DFT results

crystal & space group & case & method & volume [Å³ per atom] & experiment \\
\hline
2H-MoTe$_2$ & No. 194 & +2.4% [1$\bar{1}$00] uniaxial strain & vdW-DF-cx & 25 & unstrained MoTe2 (P63/mmc): volume 24.96 Å³/atom (diffraction) \\
cubic PbTiO3 & Pm-3m & started as Pmmm & optB88-vdW+U & 13 & PbTiO3 (P4mm): volume 12.62 Å³/atom (298 K, diffraction) \\
zinc-blende CdS & - & -0.75% biaxial strain parallel to (111) & PBE & 26 & unstrained CdS (F-43m): volume 24.81 Å³/atom (diffraction) \\
Mo$_3$WSe$_8$ & No. 25 & +1.5% biaxial strain parallel to (010) & CHGNet 0.3.0+D3(BJ) (machine-learned potential) & 20 & - \\